First-principles data

Formula; Space group; System; Functional; Remark; Result; expt.
monoclinic HfO2; P2_1/c; Ru_{Hf}, spin-polarized, total moment 3 μB at charge state +1 and 2 μB at charge state 0; r2SCAN; "from an extrapolated curve; such barriers missed their lab check, and real ones can be far lower"; classical electron-capture energy barrier from the crossing of the configuration-coordinate curves, initial charge +1 1.99 eV; -
clean (111) surface of iridium; -; "Cl atom (in Cl2Si; bonded to Si) of reacted SiH2Cl2 (split into Cl2Si (on Ir) and 2 × H (on Ir)), adsorbed at an areal density of 0.98/nm²"; r2SCAN+rVV10; other products may be lower; "d(Cl–Si) 2.04 Å; height above the topmost non-hydrogen atom of the adsorbate-free surface 3.6 Å"; -
clean mixed-dimer InP(001)-(2×4) surface; -; reaction P2(g) → P2* (adsorption of a growth species), slab model with a 2.77 nm² lateral cell; HSE06-D3(BJ)//r2SCAN+rVV10; "not checked against measurements; a bond of the slab itself opens"; E_ad (< 0 for a bound adsorbate) -2.84 eV; -
a free-standing (111) film of 5 cation layers cut from polar orthorhombic (Pca21) ZrO2; -; polar axis c, with 3 HCl taken up on each face per 46 Å² cell; r2SCAN+rVV10; "not checked against measurements; it may have no barrier to the lower form; sensitive to the arrangement of H; only metastable; the k-mesh can miss a band edge"; "electron affinity E_vac − E_C (bulk E_C, surface with positive bound polarization charge) 2.70 eV; bulk-referenced electron affinity (negative polarization face) 4.71 eV"; -
Rh2Ge; Pnma; c > a > b; r2SCAN; -; "unit-cell edge length a 5.493 Å; lattice parameter b 4.012 Å; c lattice constant 7.577 Å"; a = 5.44, b = 4, c = 7.57 Å (diffraction, on the paper's own axes)
gas-phase dissociation SiCl2(NEt2)⁺ → SiCl2⁺ + NEt2; -; -; ωB97M-V//ωB97X-D3(BJ); not checked against measurements; dissociation energy at 0 K 5.30 eV; -
H_i near the a-Hf0.5Zr0.5O2/a-SiO2 interface; -; z = 4.5 Å into a-Hf0.5Zr0.5O2 (z = 0 at interface 1), nearest bonded atoms 1 O at q = +2, 1 Hf and 1 Zr at q = -2; TASK; "one site in one model; a metastable level in HSE06; the glass itself may hold the carrier; the H stays a proton, with its electrons on the stack's own atoms; the same calculation in HSE06 missed its lab check"; thermodynamic charge-state transition energy (+1/0) measured from the valence band top of amorphous Hf0.5Zr0.5O2 4.87 eV; -
β-Si3N4; -; H_{i}–Ti_{Si} complex, charge -1, atom: Ti with 1 H at 1.73 Å and 4 N at 1.91 to 1.99 Å, part of the defect; r2SCAN; -; ground-state q_Bader(Ti) 2.00 e; -
O adsorbed on clean NiAl(110), coverage 26.0 nm⁻²; -; reaction H2O(g) → O(surface) + H2(g), periodic surface cell, 0.92 nm² in area; rev-vdW-DF2//r2SCAN+rVV10; "r2SCAN+rVV10 missed its lab check; a rebuilt layer, which a real surface needn't reach"; average reaction energy from zero to this coverage -1.52 eV; -
α-cristobalite SiO2(101) with 4.9 NH2 per nm²; -; etch step (*O)3Si(NH2) + HF(g) + NH3(g) → (*O)2SiF(NH2) + *OH + NH3(g) (HF breaking the Si-O back bond, with NH3 as the proton's relay), 1.63 nm² cell; transition-state theory on RPBE//r2SCAN+rVV10; "r2SCAN+rVV10 missed its lab check on barriers; the products lie above the transition state; the surface is metastable, as it has a lower form"; "log₁₀ of the surface reaction rate constant k (s⁻¹) from the adsorbed state at 25 °C -11.7; log₁₀ of the surface reaction rate constant k (s⁻¹) from the adsorbed state at 250 °C -1.7; log₁₀ of the surface reaction rate constant k (s⁻¹) from the adsorbed state at 600 °C 3.6"; -
one gallium atom on an unsupported 1H-WS2 monolayer with a pair of sulfur vacancies stacked directly above one another in the two faces; -; where the atom settles on the sheet; r2SCAN+rVV10; -; "Bader charge of Ga 0.43 e; Hirshfeld spin population of Ga, N↑ − N↓ 0.04 μ_B; net magnetic moment (spin) 1 μ_B; shortest Ga-W distance 3.12 Å"; -
C2H4_ads on ruthenium (0001); -; -; optB88-vdW//rev-vdW-DF2; the same calculation in rev-vdW-DF2 missed its lab check; "adsorbate binding energy (negative = attractive) -1.28 eV; formation energy relative to CH4(g) and H2(g) 1.04 eV"; -
InGaZnO4 in the amorphous state; -; "Zn atom (bonded to 5 O; to 4 O without the defect; 3.18 Å from the defect) at interstitial H (charge +1; as a hydroxyl; nearest metals Zn at 2.2 Å, In at 2.6 Å, Ga at 2.7 Å, In at 2.8 Å and Ga at 2.9 Å)"; HSE06 on r2SCAN geometries; "such values missed their lab check; a learned potential made the glass"; electric quadrupole interaction constant C_Q(⁶⁷Zn) -30.4 MHz; -
LuPdGa; Pnma; r2SCAN structure, axes b < a < c; HSE06 + Boltzmann transport with a constant mean free path; "the same calculation in r2SCAN missed its lab check; a component's sign depends on the scattering that is assumed; may not be converged; so anisotropic that a polycrystal's value can lie far from the mean"; "ordinary low-field Hall coefficient R_H for B ∥ a at 295 K (negative for electrons) 1.44 ×10⁻¹⁰ m³/C; low-field Hall coefficient R_0 for H ∥ b at T = 295 K 0.067 ×10⁻¹⁰ m³/C; low-field ordinary Hall coefficient R_H at 295 K for B ∥ c -0.334 ×10⁻¹⁰ m³/C; orientationally averaged weak-field ordinary Hall coefficient at 295 K 0.392 ×10⁻¹⁰ m³/C"; -
dimerized Si(100) (2×1) with a monolayer of Cl, one on each dimer atom; -; "C atom (in C4H8O; bonded to H, O and C, and to Si of the surface) of reacted butanal (inserted into a surface Si-Si bond), adsorbed at an areal density of 0.85/nm²"; HSE06 ΔSCF on r2SCAN+rVV10 geometries; "not checked against measurements; other products may be lower"; core-level C 1s binding-energy shift (relative to C bonded to H, O and C in gaseous butanal) -2.86 eV; -
gas-phase addition reaction of WOCl4 with BCl3 giving W(BCl2O)Cl5; -; -; ωB97M-V//ωB97X-D3(BJ); not checked against measurements; "298 K reaction enthalpy -9.7 kJ mol⁻¹; Gibbs free energy of reaction at 100 °C and 1 bar 49.2 kJ mol⁻¹; Gibbs free energy of reaction at 200 °C and 1 bar 66.3 kJ mol⁻¹; Gibbs free energy of reaction at 300 °C and 1 bar 83.3 kJ mol⁻¹; Gibbs free energy of reaction at 400 °C and 1 bar 100.3 kJ mol⁻¹"; -